Within PBEsol, the neutral Va_Ge defect in SnGeSSe (R3m) (28-atom cell, from the pure elements) (remark: doubtful: it relaxed to a cell whose proportions differ from the given one's by over 8%) is found to have a formation enthalpy of 0.53 eV. Within PBE, MoRb₄S₄ (P4̄3m) is found to have a largest local magnetic moment (spin contribution) of 1.603 μ_B. Ti₂ZrN₃ (C2/m) was studied in PBE, where its a-axis lattice constant equals 5.370 Å, its b equals 9.299 Å and its lattice constant c equals 3.094 Å. Within PBE, the (112̄0) SnGeSi₄ surface (P3m1) (4.0 Å film, hydrogen-capped) is found to have a γ (relative to bulk and molecular H₂) of 0.139 J/m². Within PBEsol, Al₃Sc₅N₈ (Cmm2) is found to have a formation energy from the elements of -1.73 eV atom⁻¹. Within SevenNet-l3i5 (machine-learned potential), Pd2GeSi (Pmn21) (remark: without LO-TO splitting) is found to have a highest-frequency Γ mode without LO–TO splitting of 325 1/cm. Within WC, the (110) 3C-SiC surface (F4̄3m) (7.7 Å film, hydrogen-capped) is found to have a VBM depth below vacuum of 5.14 eV. Within LDA+U, a freestanding sheet of H₂CrO₂ (Cmc2₁) (1 layer) (remark: not the ground state) is found to have an EA of 2.26 eV. Within HSE06@PBE, a freestanding sheet of monoclinic GaTe (2 layers) is found to have a VBM depth below vacuum of 5.13 eV. When GaTe (C2/m) is measured, the ionisation energy is 4.95 eV. A sheet of GaAlTe2 (P3m1) (1 layer) was studied in PBE+D3(BJ), where its calculated energy band gap equals 1.88 eV. Within PBEsol, the (110) zinc-blende BP surface (F4̄3m) (16.1 Å film) is found to have a calculated lowest direct bandgap of 1.388 eV. Measurements on BP (F-43m) find a smallest direct gap of 4.25 eV (film, photo- and electroreflectance). Within PBEsol, the (101̄0) Cu₂Ag surface (P3̄m1) (7.0 Å film) is found to have a specific surface energy of 1.38 J/m². the (001) pyrite-type FeSe₂ surface (11.4 Å film) was studied in PBE (remark: doubtful), where its VBM depth below vacuum equals 4.51 eV. the (0001) D019 SnTi₃ surface (7.0 Å film) was studied in PBEsol, where its density of states within about 0.2 eV of the Fermi energy equals 1.989 states/eV per atom. the (001) tetragonal WPbO₄ surface (11.9 Å film) was studied in PBEsol, where its mean nearest-neighbour distance equals 1.910 Å, its distance between the top and bottom atomic planes of the slab equals 10.66 Å and its min. internuclear distance equals 1.751 Å. Within AM05, the (112̄0) Ga₂PBi surface (R3m) (6.3 Å film) (remark: doubtful: the gap is so narrow that the bands may be crossed or inverted) is found to have a calculated energy band gap of 0.03 eV. A freestanding sheet of B₂CSe (R3m) (1 layer) was studied in HSE06@PBE (remark: doubtful), where its EA equals 2.75 eV. the (112̄0) HgCdSTe surface (P3m1) (6.6 Å film) was studied in r²SCAN+D3(BJ) (remark: doubtful: it includes the strain energy of another functional's geometry), where its specific surface energy equals 0.28 J/m². bcc Fe was studied in PBE, where its a-axis lattice constant equals 2.833 Å, its mass density equals 8.153 g cm⁻³, its mean nearest-neighbour distance equals 2.454 Å and its min. internuclear distance equals 2.454 Å. In experiments on it, a = 2.86 Å and the density is 7.84 g/cm³ (Fe I). Within PBEsol, PdFe (R3̄m) is found to have a density of states within about 0.2 eV of the Fermi energy of 0.932 states/eV per atom, a mean Fermi speed of 3.657 10⁵ m/s, a degree of spin polarisation around EF of -69.77 % and a largest local magnetic moment (spin contribution) of 2.926 μ_B. When PdFe (P4/mmm) is measured, the ordered moment is 2.9 μB (for Fe, neutron diffraction). A neutral N vacancy (next to 3 In, 1 Sc and 2 Y) in YSc2In2N5 (C2/m) (30-atom cell) was studied in r²SCAN (remark: doubtful), where its total spin magnetic moment of the cell equals 0.997 μ_B. The neutral Va_Zr defect (site 4 of 4) in Zr₄Hf₂CN₅ (P3m1) (36-atom cell, from the pure elements) was studied in PET-MAD-S 1.6 (machine-learned potential), where its formation enthalpy equals 2.75 eV. Within PBEsol, the neutral Liᵢ defect in Li₃OBr antiperovskite (40-atom cell, from the pure elements) is found to have a formation enthalpy of 3.16 eV. Ca12Si3GeO4 (Pmm2) was studied in rSCAN (remark: doubtful: the gap is so narrow that the bands may be inverted), where its mh* (harmonic average over directions) equals 0.085 m0. Within HSE06, the (010) GaIn₂As₂Sb surface (Cm) (8.6 Å film) is found to have an EA of 3.58 eV. the (112̄0) Sn₂CGe surface (P3m1) (3.9 Å film) was studied in PBE, where its specific surface energy equals 0.36 J/m². Within PBE, the (100) Zr₂SrBaO₆ surface (I4̄2m) (11.8 Å film) is found to have a mean nearest-neighbour distance of 2.155 Å, a distance between the top and bottom atomic planes of the slab of 10.83 Å and a min. internuclear distance of 1.933 Å. A (010)-oriented film of TiSi (about 8 Å thick, with Zr for the outermost Ti) was studied in PBEsol, where its density of states within about 0.2 eV of the Fermi energy equals 0.644 states/eV per atom. Within HSE06@PBE, the (100) t-HfO₂ surface (3.6 Å film) is found to have a calculated lowest direct bandgap of 5.664 eV. As measured, bulk HfO2 (monoclinic, P21/c) has a smallest direct gap of 5.61 eV (powder, 300 K, diffuse reflectance). Within PBE+D3(BJ), a sheet of 1T-TaS2 (P-3m1) (3 layers) is found to have a cleavage energy of 0.62 J/m². Within PBEsol, the neutral Ge_Si defect in Ni₄GeSi (Pmn2₁) (24-atom cell, from the pure elements) is found to have a formation enthalpy of 0.76 eV. Within PBE, the neutral Mg_Be defect (site 3 of 3) in Be₃MgO₄ (Cm) (32-atom cell) is found to have an average outward relaxation of the first-neighbor shell around the defect of 0.181 Å and a maximum displacement of a host atom from its unrelaxed position of 0.217 Å.